First-principles data

1. ErNbSi (P4/nmm): PET-OMat-S (machine-learned potential) volume per atom 20.5 A^3/atom
2. Ag<sub>2</sub>AlBTe<sub>3</sub>Se (P1): r2SCAN volume per atom 26.0 A^3/atom
3. Li<sub>2</sub>AlRhO<sub>4</sub> (P2/m): PBEsol volume per atom 8.7 A^3/atom
4. Ta<sub>2</sub>CN (P3m1): PET-OMat-S (machine-learned potential) volume per atom 13.7 A^3/atom
5. zinc blende GaN (F-43m), -3% uniaxial strain along [111]: LDA volume per atom 11.0 A^3/atom; vs experimental value: unstrained GaN (P63mc): volume = 11.52 Å³/atom (diffraction)
6. Ba<sub>4</sub>PbO<sub>5</sub> (I4), +3% biaxial strain in the (001) plane: SCAN+rVV10 volume per atom 21.1 A^3/atom
7. Zr<sub>3</sub>SeTe<sub>5</sub> (P3m1): r2SCAN+D3(BJ) volume per atom 30.0 A^3/atom
8. SrMgZn2Ge2 (C2/m): PET-OMat-S (machine-learned potential) volume per atom 21.2 A^3/atom